[DFT (PBEsol)] PtCuAl (P3m1): formation enthalpy = -0.34 eV atom⁻¹
[DFT (PBE)] NaCl-type LuS: cell volume per atom = 19.4 Å³ per atom; vs experiment: volume 19.21 Å³/atom (diffraction)